Calculated properties

TlInP2Se6 (space group No. 2) by r²SCAN+rVV10 → computed E_g^dir (with SOC) 1.82 eV
orthorhombic antimony triselenide by r²SCAN+rVV10 → computed E_g^dir (with SOC) 0.45 eV [lab value: smallest direct gap 1.22 eV]
Tl3Mg2PaSe6 (space group No. 12) by r²SCAN+rVV10 → computed E_g^dir (with SOC) 1.18 eV
MgZn2TeO6 (space group No. 15) by r2SCAN → computed E_g^dir (with SOC) 2.72 eV
Rb2TaOF5 (space group I4mm) by r2SCAN → computed E_g^dir (with SOC) 5.77 eV
LiTlZnCl4 (space group No. 11) by r²SCAN+rVV10 → computed E_g^dir (with SOC) 4.44 eV
Ra3CaF8 (space group I4/mmm) by r2SCAN → computed E_g^dir (with SOC) 6.40 eV
GaTe (space group R-3m) by r²SCAN+rVV10 → computed E_g^dir (with SOC) 0.83 eV [lab value: GaTe (P63/mmc): smallest direct gap 1.45 eV (film, optical transmission)]
Pb2ThCl8 (space group Cm) by r²SCAN+rVV10 → computed E_g^dir (with SOC) 3.16 eV
SrCaSb (space group No. 139) by r²SCAN+rVV10 → computed E_g^dir (with SOC) 0.37 eV
Ra3Te2Se (space group No. 164) by r²SCAN+rVV10 → computed E_g^dir (with SOC) 2.08 eV
Cs4Au2HBr (space group No. 10) by r²SCAN+rVV10 → computed E_g^dir (with SOC) 2.31 eV
CH2ClHgN5 (space group No. 14) by r²SCAN+rVV10 → computed E_g^dir (with SOC) 3.04 eV
ScSbO3 (space group No. 15) by r2SCAN → computed E_g^dir (with SOC) 3.47 eV
Na3TeO3F3 (space group No. 146) by r2SCAN → computed E_g^dir (with SOC) 3.42 eV
Rb2UO2Se2 (space group No. 12) by r²SCAN+rVV10 → computed E_g^dir (with SOC) 1.12 eV
C12H12AuClF6N3P (space group No. 2) by r²SCAN+rVV10 → computed E_g^dir (with SOC) 2.18 eV
Pb2GeBr6 (space group No. 162) by r²SCAN+rVV10 → computed E_g^dir (with SOC) 2.12 eV
CsCeAuTe3 (space group No. 63) by r²SCAN+rVV10 → computed E_g^dir (with SOC) 0.40 eV
MgCoIO6 (space group No. 149) by r2SCAN → computed E_g^dir (with SOC) 2.25 eV
K3IrO3 (space group P63/mmc) by r2SCAN → computed E_g^dir (with SOC) 1.29 eV
CsSnI3 (cesium tin iodide) (space group No. 62) by r²SCAN+rVV10 → computed E_g^dir (with SOC) 0.49 eV
LiV3Co4Sb4 (space group No. 121) by r2SCAN → computed E_g^dir (with SOC) 1.01 eV
Cs3RbW2S8 (space group P-3m1) by r²SCAN+rVV10 → computed E_g^dir (with SOC) 2.43 eV